First-principles data

Calculations on FePt3Ni8 (#10) ((100) plane strained biaxially by +1.5%) with SevenNet-l3i5 (machine-learned potential) yield a volume per atom of 12 Å³ per atom.
Calculations on U (#63) with BEEF-vdW yield a volume per atom of 20 Å³ per atom. In the lab, it shows a volume of 20.58 Å³/atom (diffraction).
With r2SCAN, we obtain for Co2C (#58) a maximum first-shell C–neighbour separation r_max of 1.888 Å.
With PBEsol, we obtain for BaNiSi (#198) (same cell size and shape as BaPdSi) a density of states within about 0.4 eV of the Fermi energy of 0.419 states/eV per atom.
Calculations on Zr4Pt4SnGeSi2 (#6) with TASK yield a calculated smallest direct gap of 1.457 eV.
With MS2, we obtain for Al5As4Sb (#82) (remark: doubtful) an electron effective mass m* of 0.32 m₀.
Calculations on CdZn2Te3 (#156) with B1WC yield a volume per atom of 30 Å³ per atom.
With HSE06, we obtain for α-NbO2 (#88) (under 6 GPa pressure) a calculated smallest direct gap of 1.612 eV.
With r2SCAN, we obtain for Hf5CrMn6 (#71) (remark: doubtful) a ΔH_f of -0.1 eV per atom.
With r2SCAN, we obtain for CuCoSnTe4 (#74) a volume per atom of 26 Å³ per atom.
Calculations on PdMn (P4/mmm) with r2SCAN yield a density of states within about 0.4 eV of the Fermi energy of 0.323 states/eV per atom, a Hill-averaged shear modulus G_H of 60.42 GPa, an aggregate Young's modulus Y (VRH) of 158.2 GPa, a largest on-site spin moment of 4.137 Bohr magnetons, a ν_H of 0.309 and an aggregate compressional wave velocity V_P of 4.931 km s⁻¹. As measured, PdMn (CuAuI type, P4/mmm) has an ordered moment of 4.4 μB (for Mn, 298 K, neutron diffraction).
With PBE0, we obtain for C4Cl4S3 (P-1) a calculated smallest direct gap of 4.046 eV.
With PET-OMat-S (machine-learned potential), we obtain for CoCuAs (#216) a Hill-averaged shear modulus G_H of 30.10 GPa, an aggregate Young's modulus Y (VRH) of 83.22 GPa, a C11 of 139.0 GPa, a C12 of 107.6 GPa, a C44 of 46.41 GPa and a ν_H of 0.383.
With PBEsol, we obtain for MnHg3Se4 (#215) ((111) plane strained biaxially by +0.5%) a magnetization M of 0.6 μ_B/atom.
Calculations on Mo3Re5 (#123) (same cell size and shape as Mo3Cr5) with PBEsol yield a density of states within about 0.2 eV of the Fermi energy of 0.770 states/eV per atom.
Calculations on Zr3Ti3Sn2Ga (#189) with HISS+SOC yield a density of states within about 0.2 eV of the Fermi energy of 0.522 states/eV per atom.
Calculations on ZrSn2PtS8 (#156) (+1% uniaxial deformation along [1-100]) with HSE06 yield a calculated smallest direct gap of 2.022 eV.
With SG4, we obtain for La8Y2Sb2SeS3 (#12) a density of states within about 0.4 eV of the Fermi energy of 1.066 states/eV per atom.
Calculations on NdPd2Sn2 (#139) (-1% uniaxial deformation along [100]) with HSEsol (remark: doubtful) yield a density of states within about 0.2 eV of the Fermi energy of 0.442 states/eV per atom and a spin polarisation of the electronic states near the Fermi level of -5.18 %.
With revTPSS, we obtain for theta-TaN (P-6m2) (-1.2% biaxial strain in the (10-10) plane) a density of states within about 0.2 eV of the Fermi energy of 0.028 states/eV per atom.
Calculations on LaLuSi2 (Amm2) with HSE06 yield a bulk modulus B_0 of 84 GPa.
Calculations on Al3O (#182) (same cell size and shape as Sc3O) with PBEsol yield a density of states within about 0.2 eV of the Fermi energy of 0.357 states/eV per atom.
With HSE06+BSE, we obtain for N (#194) (under 1 GPa pressure) an exciton binding energy (lowest direct state) of 5.482 eV, a first bright exciton energy E_X of 7.320 eV, an energy at which optical absorption first reaches 10 per micrometre of 7.163 eV, a reflectance at 589 nm of 3.222 % and a n(589 nm) of 1.438. As measured, N2 (solid) at ambient pressure has a refractive index of 1.22 (4 K).
Calculations on MoFeIr2 (#123) with MACE-MPA-0 (machine-learned potential) yield a Hill-averaged shear modulus G_H of 177.3 GPa, an aggregate Young's modulus Y (VRH) of 441.7 GPa, a C11 of 471.8 GPa, a C12 of 201.8 GPa, a C13 of 191.3 GPa and a C33 of 495.7 GPa.